YSc2In3Se6 (space group C2/m) by r2SCAN+rVV10 => out-of-plane hole effective mass (⊥ ab) 0.12 mₑ, mh* along a 0.40 mₑ, effective hole mass parallel to b 0.41 mₑ
Al2GeO5 (space group Cmcm) by r²SCAN => effective hole mass parallel to b 1.4 mₑ, hole effective mass along the c axis 3.2 mₑ, mh* along a 6.3 mₑ
Cs8As2Se (space group Immm) by r2SCAN+rVV10 => effective hole mass parallel to b 0.99 mₑ, mh* along a 1.4 mₑ, hole effective mass along the c axis 5.4 mₑ
LaAgSnSe3 (space group P21/m) by r2SCAN+rVV10 => effective hole mass parallel to b 0.30 mₑ, hole mass 16° off the a-axis 0.37 mₑ, m* of holes at 16° from the normal to (001) 3.1 mₑ
CaV4O6 (space group P21/m) by r2SCAN+U => effective hole mass parallel to b 2.6 mₑ, mh at 26° to [001] 4.2 mₑ
CsGdHgS3 (space group Cmcm) by r2SCAN+rVV10 => mh* along a 0.72 mₑ, hole effective mass along the c axis 2.0 mₑ, effective hole mass parallel to b 3.5 mₑ
NaCN2H (space group Pbcm) by r²SCAN => hole effective mass along the c axis 1.5 mₑ, effective hole mass parallel to b 11 mₑ, mh* along a 24 mₑ
Y6NiI10 (space group P-1) by r2SCAN+rVV10 => effective mass of holes at 18° to the b-axis 0.98 mₑ, hole effective mass at 28° from the normal to the bc plane 2.3 mₑ, m* of holes at 9° from the normal to (001) 7.6 mₑ
Hf3ZrSe8 (space group R-3m) by r2SCAN+rVV10 => basal-plane hole effective mass 0.26 mₑ, hole effective mass along the c axis 2.4 mₑ
Y2GeS5 (space group P21/c) by r²SCAN => hole effective mass at 14° from [10−1] 0.72 mₑ, effective hole mass parallel to b 2.0 mₑ, hole effective mass at 12° from [101] 4.2 mₑ
SrSbO2Br (space group Cmcm) by r²SCAN => mh* along a 1.0 mₑ, hole effective mass along the c axis 3.1 mₑ
Tl2CeNp2S6 (space group C2/m) by r2SCAN+rVV10 => mh* along a 2.9 mₑ, effective hole mass parallel to b 6.4 mₑ, out-of-plane hole effective mass (⊥ ab) 12 mₑ
Mg9Si5 (space group R-3c) by r²SCAN => basal-plane hole effective mass 1.1 mₑ, hole effective mass along the c axis 0.11 mₑ
2H-molybdenum disulfide (space group P63/mmc) by r2SCAN+rVV10 => basal-plane hole effective mass 0.77 mₑ, hole effective mass along the c axis 0.80 mₑ; vs observed: hole mass 0.8 m_e (2H, in the basal plane, 20 K, ARPES)
FeZrI6 (space group P-31m) by r2SCAN+U+rVV10 => basal-plane hole effective mass 1.2 mₑ, hole effective mass along the c axis 1.5 mₑ
Sr5Sn2P6 (space group Pbam) by r2SCAN+rVV10 => hole effective mass along the c axis 0.24 mₑ, effective hole mass parallel to b 2.0 mₑ, mh* along a 7.0 mₑ